F8InNa2Pu in Pmmm
functional: HSE06
calculated electronic band gap: 2.66 eV

FLaSe2 in C2/m
functional: HSE06
calculated electronic band gap: 1.11 eV

Ir2LaRh in R-3m
functional: r2SCAN
calculated electronic band gap: 0.00 eV

C6ClLa2N6O6Rb in P63/m
functional: HSE06
calculated electronic band gap: 5.95 eV

AuOTi2Zr in P4/mmm
functional: r2SCAN
calculated electronic band gap: 0.00 eV

Bi5Ga2Sr4 in P2/m
functional: r2SCAN+rVV10
calculated electronic band gap: 0.00 eV

N2SY3 in P63/mmc
functional: HSE06
calculated electronic band gap: 0.00 eV

SbSiTe3 in R-3
functional: HSE06
calculated electronic band gap: 0.92 eV
expt.: band gap = 0.6 eV (powder, optical absorption edge)

Ce2La3P6Th in C2/m
functional: HSE06
calculated electronic band gap: 0.00 eV

H4N12P6Pb in Fmm2
functional: HSE06
calculated electronic band gap: 4.92 eV

Au5Ga2In2 in C2/m
functional: r2SCAN
calculated electronic band gap: 0.00 eV

CoGa12Zr4 in Im-3m
functional: r2SCAN
calculated electronic band gap: 0.00 eV